[PBE] C2TaTi (10-10) in R-3m, 5.4 Å thick: calculated band gap = 0.00 eV
[PBEsol+U] AsZn (010) in Pbca, 11.0 Å thick: electron affinity = 4.04 eV
[PBEsol] PbSSeSn (11-20) in R3m, 6.3 Å thick: mean distance to the nearest neighbour = 2.638 Å, distance between the film's outermost nuclei = 4.113 Å, shortest distance between two atoms = 2.422 Å
[PBEsol] β-Ga2O3 (100), 11.9 Å thick: electron affinity = 4.88 eV; vs measured: electron affinity 4 eV (single crystal, (100) face, photoemission spectroscopy)
[HSE06@PBE] Cs4F12PbSn3 in Im-3m: calculated band gap = 2.48 eV
[LDA] Br8CaCd2Sr, sheet (remark: doubtful: it includes the strain energy of another functional's geometry): energy of mixing from CaCdBr4 and SrCdBr4 as such sheets = 0.556 meV/atom
[LDA] rhombohedral Bi2Se3 (remark: doubtful: it includes the strain energy of another functional's geometry): formation energy = -0.35 eV per atom; vs measured: formation enthalpy -139.95 kJ/mol, or -0.2901 eV/atom
[LDA] ordered SnAs0.5P0.5 in P4/mmm (remark: doubtful: it includes the strain energy of another functional's geometry): energy of mixing from SnP and SnAs in the Fm-3m structure = 13.73 meV/atom